Calculated properties

WRh2Pt4 (C2/m, No. 12)
functional: r2SCAN
shear modulus: 121 GPa
Young's modulus: 318 GPa
Poisson ratio: 0.32
density: 18.7 g/cm³
hydrostatic bulk modulus: 286 GPa
universal anisotropy index: 0.34

Nb2VMo8 (P1, No. 1)
functional: r2SCAN
permittivity at 633 nm (ε1): -2.5
permittivity at 633 nm (ε2): 29

Sr4As2Se (Fd-3m, No. 227)
functional: r²SCAN+rVV10
shear modulus: 8.8 GPa
Young's modulus: 24.2 GPa
Poisson ratio: 0.38
density: 3.57 g/cm³
hydrostatic bulk modulus: 32.6 GPa
universal anisotropy index: 1.0

KAg2NbBr8 (P-1, No. 2)
functional: r²SCAN+rVV10
formation energy: -0.9 eV per atom

CoIrSb2 (P-3m1, No. 164)
functional: r2SCAN
resistivity times mean free path along worst axis: 16.1 ×10⁻¹⁶ Ω m²

IrSF (R3m)
functional: r²SCAN+rVV10
mean Bader charge (Ir): 0.81 e
mean Bader charge (S): -0.12 e
mean Bader charge (F): -0.69 e

Eu11Zn6As12 (C2/m, No. 12)
functional: r²SCAN+rVV10
volume: 24 Å³ per atom
experiment: volume 25.09 Å³/atom (200 K, diffraction)

SrTh2Se5 (P21/c, No. 14)
functional: r²SCAN+rVV10
theoretical least direct gap with spin-orbit coupling: 1.59 eV

Zr4TiTe8 (C2/m)
functional: r²SCAN+rVV10
states at the Fermi level: 0.42 per eV per atom

HfNb2B6 (P6/mmm, No. 191)
functional: r2SCAN
colour CIELAB (L*): 81
colour CIELAB (a*): 2
colour CIELAB (b*): 16
colour CIELAB (C*): 16

MgNbPtCu (F-43m, No. 216)
functional: r2SCAN
formation energy: -0.4 eV per atom

Y2Ir5InB2 (P4/mbm)
functional: r2SCAN
states at the Fermi level per eV per atom of its element (Y 4d): 0.21
states at the Fermi level per eV per atom of its element (Ir 5d): 0.25
states at the Fermi level per eV per atom of its element (In 5s): 0.011
states at the Fermi level per eV per atom of its element (In 5p): 0.076
states at the Fermi level per eV per atom of its element (B 2p): 0.081